Computed values

* TiAu (space group P-6m2, hexagonal), 3 + 3 superlattice: MACE-MPA-0 (machine-learned potential) atomic volume 18 Å3/atom [observed: TiAu (Pm-3m): volume 17.23 Å³/atom (diffraction)]
* Eu4SeSTe2 (space group P4/mmm, tetragonal), 1 + 1 superlattice: PET-OMat-S (machine-learned potential) formation enthalpy -1.8 eV per atom
* WSeTe, atomically thin sheet, two layers, turned 180°, Te over Se: BLYP (remark: doubtful) E_vac − E_VBM 5.1 eV
* Hg2Zn2Se2TeS (space group P3m1, trigonal), 2 + 2 superlattice: r²SCAN atomic volume 27 Å3/atom